DFT results

compound & symmetry & case & experiment & theory & remark & calculated band-gap energy [eV] \\
\hline
Cu3 In3 Se8 Si1 & P-4 & on the lattice of Cu3Ga3SiSe8 & - & WC & - & 0.5 \\
Cl3 I1 Pt1 & C2/m & - & - & DFT (LDA) & - & 0.3 \\
Co1 Mn1 Se4 Zn2 & P-42m & - & - & hybrid DFT (HSE06) & - & 1.8 \\
SrCu3 & R-3m & - & - & hybrid DFT (HSE06) & - & 0.0 \\
Cd1 Te1 & - & +4.5% uniaxial strain along [110] & unstrained Cd1 Te1 (sphalerite, F-43m): band gap = 1.5 eV (at Γ) & RS-DDH & - & 1.3 \\
trirutile MgBi2O6 & - & +1% uniaxial strain along [001] & unstrained MgBi2O6 (trirutile, P42/mnm): band gap = 1.66 eV (powder, UV-Vis diffuse reflectance) & PBE0-1/3 & - & 2.3 \\
Cd2Zn3S2Se3 & Imm2 & - & - & hybrid DFT (HSE06) & - & 2.0 \\
Ag1 In1 O8 Te2 & C2/m & on the lattice of AgInSe2O8 & - & hybrid DFT (HSE06) & - & 1.8 \\
Nb2 Te1 & P4/nmm & - & - & LDA (VWN) & - & 0.0 \\
Li2 N9 Na1 & C2/m & - & - & DFT (r2SCAN) & - & 4.3 \\
ordered TiTa0.5Nb0.5Ru2 & P4/mmm & - & - & hybrid DFT (HSE06) & - & 0.0 \\
Br4 O1 Tl1 W1 & C2/m & +1.6% biaxial strain in the (100) plane & - & hybrid DFT (HSE06) & - & 0.0 \\
LuScAl2O6 & R3 & - & - & mBEEF & doubtful: the cell isn't fully relaxed & 5.4 \\
Mo1 N1 Zr1 & P4/nmm & at 16 GPa & - & hybrid DFT (HSE06) & - & 0.0 \\
Cs1 H1 Se1 & I4mm & - & - & GLLB-SC & - & 5.4 \\
Al2 Eu1 Ga1 Si1 & I4mm & - & - & hybrid DFT (HSE06) & - & 0.0 \\
Be4 Cd1 Te5 & I-4m2 & -1.6% uniaxial strain along [001] & - & DFT-PBEsol & - & 1.6 \\
Cs4 P2 Zn1 & R-3m & +1.6% biaxial strain in the (0001) plane & - & hybrid DFT (HSE06) & - & 1.4 \\
Nb1 Ni2 Si3 & Cm & - & - & hybrid DFT (HSE06) & - & 0.0 \\
B1 In3 N2 P2 & P-4m2 & -0.75% biaxial strain in the (001) plane & - & DFT (r2SCAN) & - & 0.0 \\
NbW2S4Te2 & Cm & at 1.5 GPa & - & HSE06+D3(BJ) & - & 0.0 \\
Ir1 Mo2 Rh1 & P4/mmm & +0.8% biaxial strain in the (001) plane & - & DFT-PBEsol & - & 0.0 \\
Ba2 Cl1 Ga1 O3 & P4/nmm & - & - & DFT (LDA) & - & 1.7 \\
ordered Mg0.4Hg0.2Zn0.4Te & R3m & - & - & RS-DDH & - & 1.5 \\
Ba2 Br2 C1 N2 & C2/m & -1.5% biaxial strain in the (001) plane & - & DFT (r2SCAN) & - & 4.4 \\
Ga1 O4 Sr2 & I4/mmm & on the lattice of Sr2AlO4 & - & HSE12s & - & 0.0 \\
ordered Ga0.25Al0.75N & Amm2 & -1.5% biaxial strain in the (001) plane, other dimensions held & Ga0.25Al0.75N (alloy, P63mc): band gap = 5.2 eV (film, doped, 295 K, photoluminescence) & HSEsol & - & 4.3 \\
3R-WS2 & R3m & at 1.5 GPa & WS2 (3R, R3m) at ambient pressure: optical gap = 2.07 eV & HSEsol & - & 1.4 \\
Mo1 S5 Se1 Ti2 & Cm & - & - & DFT (r2SCAN) & - & 0.0 \\
ordered Cs0.5RbNa1.5P & R-3m & - & - & DFT (r2SCAN) & - & 0.7 \\
Al2 N1 P1 & Cm & -3% uniaxial strain along [100] & - & DFT-PBEsol & doubtful: the gap is so narrow that the bands may be crossed or inverted & 0.1 \\
Na3TeO3F3 & R3 & - & - & hybrid DFT (HSE06) & - & 4.7 \\